First-principles data

* CuAg2PSe4 (space group I-4): HSE06 volume 24 Å³/atom
* In2Pd (space group Fm-3m): PET-OMAD-S (machine-learned potential) shear modulus (Hill average) 20.22 GPa, Young's modulus (Hill average) 56.03 GPa, elastic constant C11 108.3 GPa, elastic constant C12 68.46 GPa, elastic constant C44 20.42 GPa, Poisson's ratio (Hill average) 0.386
* Cu3Ti2Hf (space group P-3m1): PBEsol transverse speed of sound in a polycrystal 1.948 km/s, elastic Debye temperature 266.5 K
* MoWSiGe3 (space group Cm): HSE06 bulk modulus 203 GPa
* TlRbBi2S4 (space group C2): PBEsol hole mass (harmonic mean over directions) 0.607 m_e, shear modulus (Hill average) 8.28 GPa, Young's modulus (Hill average) 21.66 GPa, Poisson's ratio (Hill average) 0.308, longitudinal speed of sound in a polycrystal 2.259 km/s
* Ca4AsP11 (space group P1): PET-OMat-S (machine-learned potential) lowest optical phonon at the zone centre (negative if imaginary) 53.46 cm⁻¹
* CdI2-type hafnium(IV) selenide, at 3 GPa: PBE0 calculated smallest direct gap 2.705 eV [measured: HfSe2 (1T, P-3m1) at ambient pressure: smallest direct gap = 2.02 eV (reflectivity)]
* KClF6 (space group R-3), [11-20] axis strained by +2.25%, remaining dimensions unchanged: r²SCAN mean distance to the nearest neighbour 1.931 Å, shortest distance from F to its first shell of neighbours 1.795 Å, longest distance from F to its first shell of neighbours 1.798 Å